First-principles data

[MACE-MPA-0 (machine-learned potential)] rock-salt indium mononitride (Fm3̄m): volume = 12.9 Å³ per atom [experiment: InN (P63mc): volume 15.39 Å³/atom (diffraction)]
[PBE] alpha-gallium(III) phosphate (P3₁21), -0.5% uniaxial strain along [11-20]: volume = 13.6 Å³ per atom [experiment: unstrained GaPO4 (P3121): volume 12.74 Å³/atom (293 K, diffraction)]
[PBEsol] zinc-blende aluminium nitride, -1% biaxial strain in the (111) plane: volume = 10.3 Å³ per atom [experiment: unstrained AlN (P63mc): volume 10.43 Å³/atom (diffraction)]
[LDA] KTaO₃ (potassium metatantalate) (Pm3̄m): volume = 12.4 Å³ per atom [experiment: volume 12.69 Å³/atom (298 K, diffraction)]
[PET-OMat-S+D3(BJ) (machine-learned potential)] quartz (silicon(IV) oxide) (P3₂21): volume = 12.6 Å³ per atom [experiment: volume 12.58 Å³/atom (diffraction)]
[SCAN] In₂BN₃ (P3m1): volume = 12.3 Å³ per atom
[PBE] Li₃Bi (trilithium bismuthide) (P6₃/mmc): volume = 20.1 Å³ per atom
[GFN1-xTB (tight binding)] Ti₂CN (P3̄m1), +2.25% uniaxial strain along [0001]: volume = 9.8 Å³ per atom
[SevenNet-l3i5 (machine-learned potential)] AgK₂SbBr₆ (Fm3̄m), at 4 GPa: volume = 31.5 Å³ per atom
[PBE] CrTiCa₂O₆ (P4/mmm), at 4 GPa: volume = 11.0 Å³ per atom
[PBEsol] In₅AuNi₂Pd₂ (Pm), -1% biaxial strain in the (001) plane: volume = 18.1 Å³ per atom
[PBE] Co₂OTe (P2₁/m): volume = 14.0 Å³ per atom
[CHGNet 0.3.0 (machine-learned potential)] VTi₅O₁₀ (Amm2), +2% biaxial strain in the (001) plane: volume = 12.0 Å³ per atom
[r2SCAN] α-Ga2O3 (R-3c), +1% uniaxial strain along [0001]: volume = 9.8 Å³ per atom [experiment: unstrained Ga2O3 (C2/m): volume 10.44 Å³/atom (273 K, diffraction)]
[SevenNet-l3i5 (machine-learned potential)] NbInMg₄O₈ (I4̄): volume = 14.2 Å³ per atom
[PET-OMat-S (machine-learned potential)] B2 AlSc: volume = 19.3 Å³ per atom
[LDA+U] HfTiO₄ (hafnium titanate) (I4̄m2), +1% biaxial strain in the (001) plane: volume = 12.5 Å³ per atom
[PBEsol] CdAg₂Sc (Fm3̄m): volume = 18.4 Å³ per atom
[PBE] Ga2NP (P3m1), -0.75% uniaxial strain along [11-20]: volume = 16.0 Å³ per atom
[EAM (force field)] Fe (elemental iron) (I4/mmm), +1.2% uniaxial strain along [001]: volume = 11.7 Å³ per atom [experiment: unstrained Fe (Im-3m): volume 11.78 Å³/atom (298 K, diffraction)]
[GFN1-xTB (tight binding)] Sn₃Ge₃Si₂ (Pmm2), +2% uniaxial strain along [010]: volume = 26.9 Å³ per atom
[EAM (force field)] L12 Ni₃Pd: volume = 12.0 Å³ per atom
[PET-OMat-S (machine-learned potential)] LaPt2GeSn (Pmm2), +3% uniaxial strain along [001]: volume = 21.5 Å³ per atom
[MACE-MPA-0 (machine-learned potential)] W₂Ti (Fmmm): volume = 16.1 Å³ per atom